{"formula": "CuO", "sg": "P42/mmc", "xc": "r2SCAN meta-GGA", "elastic constant C11 [GPa]": 268, "elastic constant C12 [GPa]": 57.9, "elastic constant C13 [GPa]": 129, "elastic constant C33 [GPa]": 409, "elastic constant C44 [GPa]": 11.3, "elastic constant C66 [GPa]": 4.4}
{"formula": "Zr2S3 (zirconium sulfide)", "sg": "C2/m, #12", "xc": "r2SCAN meta-GGA", "elastic constant C11 [GPa]": 157, "elastic constant C12 [GPa]": 41.9, "elastic constant C13 [GPa]": 56.2, "elastic constant C22 [GPa]": 161, "elastic constant C23 [GPa]": 59.8, "elastic constant C33 [GPa]": 126}
{"formula": "Ca8In2Ge (calcium indium germanide)", "sg": "C2/m, #12", "xc": "r2SCAN meta-GGA", "elastic constant C44 [GPa]": 27.1, "elastic constant C55 [GPa]": 13.2, "elastic constant C66 [GPa]": 24.7, "elastic constant C15 [GPa]": -8.9, "elastic constant C25 [GPa]": 2.3, "elastic constant C35 [GPa]": 0.2}
{"formula": "Y3RhPt2Ga2Sn", "sg": "Amm2, #38", "xc": "r2SCAN meta-GGA", "elastic constant C11 [GPa]": 140, "elastic constant C12 [GPa]": 101, "elastic constant C13 [GPa]": 100, "elastic constant C22 [GPa]": 174, "elastic constant C23 [GPa]": 82.3, "elastic constant C33 [GPa]": 169}
{"formula": "Ti-In-Al compound Ti4In5Al2", "sg": "P2/m, #10", "xc": "r2SCAN meta-GGA", "elastic constant C11 [GPa]": 156, "elastic constant C12 [GPa]": 45.5, "elastic constant C13 [GPa]": 53.1, "elastic constant C22 [GPa]": 166, "elastic constant C23 [GPa]": 64.8, "elastic constant C33 [GPa]": 169}
{"formula": "Zr4PTe5", "sg": "C2/m, #12", "xc": "r2SCAN+rVV10", "elastic constant C44 [GPa]": 42.8, "elastic constant C55 [GPa]": 32.6, "elastic constant C66 [GPa]": 35.4, "elastic constant C15 [GPa]": 6.8, "elastic constant C25 [GPa]": -7.2, "elastic constant C35 [GPa]": -8.0}
{"formula": "La-Y-Mg compound LaY4Mg", "sg": "P4/mmm, #123", "xc": "r2SCAN meta-GGA", "elastic constant C11 [GPa]": 71.8, "elastic constant C12 [GPa]": 12.5, "elastic constant C13 [GPa]": 30.7, "elastic constant C33 [GPa]": 52.3, "elastic constant C44 [GPa]": 38.5, "elastic constant C66 [GPa]": 27.0}
{"formula": "fluorite-type SrCl2", "sg": "Fm-3m", "xc": "r2SCAN+rVV10", "elastic constant C11 [GPa]": 77.3, "elastic constant C12 [GPa]": 21.1, "elastic constant C44 [GPa]": 10.4, "expt.": "C11 = 70.2 GPa (195 K, ultrasonic pulse echo), C12 = 17.3 GPa (195 K, ultrasonic pulse echo), C44 = 9.72 GPa (195 K, ultrasonic pulse echo)"}
{"formula": "Ta-Rh-Cu compound Ta2RhCu", "sg": "P4mm, #99", "xc": "r2SCAN meta-GGA", "elastic constant C11 [GPa]": 254, "elastic constant C12 [GPa]": 233, "elastic constant C13 [GPa]": 191, "elastic constant C33 [GPa]": 295, "elastic constant C44 [GPa]": 114, "elastic constant C66 [GPa]": 112}
{"formula": "Cd2TeS", "sg": "R3m", "xc": "r2SCAN+rVV10", "elastic constant C11 [GPa]": 74.3, "elastic constant C12 [GPa]": 38.7, "elastic constant C13 [GPa]": 35.7, "elastic constant C33 [GPa]": 81.5, "elastic constant C44 [GPa]": 11.7, "elastic constant C14 [GPa]": -6.2}
{"formula": "Y-Cu compound YCu5", "sg": "F-43m, #216", "xc": "r2SCAN meta-GGA", "elastic constant C11 [GPa]": 173, "elastic constant C12 [GPa]": 94.9, "elastic constant C44 [GPa]": 34.0}
{"formula": "C16H8Ag2F6N2O4", "sg": "C2/c, #15", "xc": "r2SCAN+rVV10", "elastic constant C44 [GPa]": 10.0, "elastic constant C55 [GPa]": 5.8, "elastic constant C66 [GPa]": 8.1, "elastic constant C15 [GPa]": 5.7, "elastic constant C25 [GPa]": 1.1, "elastic constant C35 [GPa]": 2.5}
{"formula": "MgZrZn11", "sg": "C2/m", "xc": "r2SCAN meta-GGA", "elastic constant C11 [GPa]": 131, "elastic constant C12 [GPa]": 65.7, "elastic constant C13 [GPa]": 61.7, "elastic constant C22 [GPa]": 175, "elastic constant C23 [GPa]": 72.5, "elastic constant C33 [GPa]": 162}
{"formula": "Ti4VMn5", "sg": "P4/mmm", "xc": "r2SCAN meta-GGA", "elastic constant C11 [GPa]": 196, "elastic constant C12 [GPa]": 24.6, "elastic constant C13 [GPa]": 38.9, "elastic constant C33 [GPa]": 192, "elastic constant C44 [GPa]": 40.3, "elastic constant C66 [GPa]": 51.4}
{"formula": "Eu2(C2O4)(HPO3)2·4H2O", "sg": "P-1", "xc": "r2SCAN meta-GGA", "elastic constant C24 [GPa]": 5.1, "elastic constant C25 [GPa]": 3.6, "elastic constant C26 [GPa]": -12.8, "elastic constant C34 [GPa]": 4.6, "elastic constant C35 [GPa]": 12.2, "elastic constant C36 [GPa]": -2.6}
{"formula": "La-Mg-Ru compound LaMgRu", "sg": "Cmce, #64", "xc": "r2SCAN meta-GGA", "elastic constant C11 [GPa]": 56.9, "elastic constant C12 [GPa]": 44.1, "elastic constant C13 [GPa]": 44.5, "elastic constant C22 [GPa]": 133, "elastic constant C23 [GPa]": 32.3, "elastic constant C33 [GPa]": 67.5}